Formula & Symmetry & Case & Theory & Remark & Result & experiment \\
\hline
3R-MoTe$_{2}$ & - & isolated sheet, 3 layers thick & PBE0@PBE & doubtful & IP 5.2 eV & MoTe2 (P63/mmc): ionisation energy = 4.9 eV ((0001) face, photoemission) \\
HfSeS & Cm & - & PBE+D3(BJ) & - & computed largest energy gap near the Fermi level 0.537 eV; computed occupied-unoccupied gap 0.537 eV & - \\
scandium bismuth iron oxide ScBi$_{2}$FeO$_{6}$ & R3, no. 146 & - & PBEsol & not the ground state & maximum atom-resolved spin moment 3.682 μB & - \\
Co-Cu compound CoCu & P$\bar{6}$m2, no. 187 & (11$\bar{2}$0) surface plane, 5.0 Å thick film & PBE & - & net magnetization 0.9 μ_B/atom & - \\
C2 Si1 V1 & P3m1, no. 156 & - & PET-MAD-S 1.6 (machine-learned potential) & without LO-TO splitting & top zone-centre optical mode 822 cm-1 & - \\
As3 B5 Ga1 P3 & P3m1, no. 156 & - & LDA & - & average DOS within approximately ±0.4 eV of the Fermi level 0.137 states/eV per atom & - \\
(110)-oriented As1 Ga3 N2 surface & Cmc2$_{1}$, no. 36 & 10.3 Å thick film & PBEsol & - & electron affinity 4.2 eV & - \\
LiPdAgIn & F-43m & (110) surface, 9.0 Å film & PBE & - & computed electronic band gap 0.0 eV & - \\
tungsten molybdenum silicide W$_{2}$MoSi$_{6}$ & C2/m, no. 12 & - & LAK & - & average DOS within approximately ±0.4 eV of the Fermi level 0.089 states/eV per atom & - \\
lead tin selenide Pb$_{4}$SnSe$_{5}$ & R$\bar{3}$m, no. 166 & (11$\bar{2}$0) surface plane, 8.6 Å thick film & PBE & - & computed lowest direct band-gap energy E$_{dir}$ 0.864 eV & - \\
titanium chromium vanadium oxide TiCrV$_{2}$O$_{8}$ & C2/m, no. 12 & - & PBE & doubtful: the cell and its end members may not have kept one structure & energy of mixing ΔE$_{mix}$ (reference states: CrVO$_{4}$ and TiVO$_{4}$, both in space group Cmcm) 6.969 meV/atom & - \\
C3 Ge1 Si5 Sn1 & Cm, no. 8 & - & PET-OMat-S (machine-learned potential) & - & Voigt–Reuss–Hill shear modulus 62.46 GPa; modulus of elasticity (Hill average) 151.3 GPa; highest Gamma-point phonon wavenumber of the calculated cell 921.8 cm-1; Poisson's ratio ν$_{H}$ in the Hill approximation 0.211; longitudinal sound velocity v$_{l}$ (polycrystalline) 6.491 km/s; S-wave velocity of the polycrystalline material 3.927 km/s & - \\
CoFe & - & (110) film, about 8 Å thick & PBE & - & average DOS within approximately ±0.2 eV of the Fermi level 0.662 states/eV per atom; spin polarisation near the Fermi level -53.54 %; maximum atom-resolved spin moment 2.848 μB & - \\
WMo3O12 & Amm2 & sheet, 2 layers & rev-vdW-DF2 & doubtful & WF 8.2 eV & - \\
rock-salt InN & Fm-3m & (001) surface, 13.9 Å film & revPBE & doubtful: it includes the strain energy of another functional's geometry & specific surface energy 0.5 J m-2 & - \\
W2SSe3 & P-3m1 & neutral W vacancy (next to 6 Se), 36-atom cell & PBE & doubtful & total spin magnetic moment of the cell 0.249 μB; maximum atom-resolved spin moment 0.046 μB & - \\
(11$\bar{2}$0)-oriented alpha-LiAlO$_{2}$ surface & R$\bar{3}$m, no. 166 & 7.0 Å thick film & rSCAN & - & electron affinity 2.1 eV & - \\
Li-Cd-Ga compound LiCdGa$_{2}$ & P2/m, no. 10 & neutral vacancy on the Li sublattice (V$_{\mathrm{Li}}$) (site 2 of 2), 24-atom supercell & PBEsol & doubtful: the k-mesh, or the interpolation on it, may be too coarse & average DOS within approximately ±0.4 eV of the Fermi level 0.322 states/eV per atom & - \\
Sb2Se3 & Pnma & sheet, 2 layers & PBE+D3(BJ) & - & IP 5.0 eV & Sb2Se3 (orthorhombic, Pbnm setting, Pnma): ionisation energy = 5.13 eV ((100) face, XPS valence band edge and secondary electron cut-off) \\
α-PbO2-type GeO2 & Pbcn & (100) surface, 6.6 Å film & MACE-MPA-0 (machine-learned potential) & - & specific surface energy 1.4 J m-2 & - \\
cobalt nickel silicide CoNi$_{3}$Si$_{8}$ & Pmmm, no. 47 & neutral interstitial C (C$_{\mathrm{i}}$), 24-atom cell, chemical potentials of the pure elements & PBE & doubtful: it includes the strain energy of another functional's geometry & E$_{form}$ 4.1 eV & - \\
Ga1 S1 Se1 Tl1 & P3m1, no. 156 & isolated sheet, 1L & PBE+D3(BJ) & - & computed lowest direct band-gap energy E$_{dir}$ 0.405 eV & - \\
zinc-blende ZnS & - & Cl-for-S substitution (Cl$_{\mathrm{S}}$), site fraction 1/16 & PBE & doubtful: it includes the strain energy of another functional's geometry & ΔE$_{sub}$ 1.7 eV & - \\
AlPS3 & - & sheet & RPBE & - & computed electronic band gap 0.0 eV & - \\